{"formula": "α-P₄S₃", "xc": "r2SCAN+D4", "atomic volume [Å3/atom]": 24.8, "expt.": "volume = 24.29 Å³/atom (diffraction)"}